DFT results

formula; space group; system; functional; remark; computed band-gap energy [eV]; experiment
MnFeAl2 (110); #63; 12.2 Å film; GGA-PBEsol; -; 0.00; -
Cd5OS4; I-4m2; -; HSE; -; 1.71; -
La2Mn2O3Se2 (100); #139; 4.0 Å film; HSE; not the ground state; 2.02; bulk La2Mn2O3Se2 (I4/mmm): optical gap = 1.38 eV (powder, absorption onset)
BaLa3; -; (11-20) film, about 11 Å thick, with Eu for the outermost Ba; HSE12s; -; 0.00; -
ZrBi; #129; -; rMS-RPBEl; -; 0.00; -
Mg4In5Ga; -; (001) film, about 14 Å thick (on the ordered crystal's own axes), with Al for the outermost In; HISS; -; 0.00; -
TaRuCo2 (100); #139; 3.7 Å film; v2-sregTM; -; 0.00; -
Mg3BN3; P63/m; (0001) surface, 8.9 Å film; PBEsol+D3(BJ); -; 2.03; -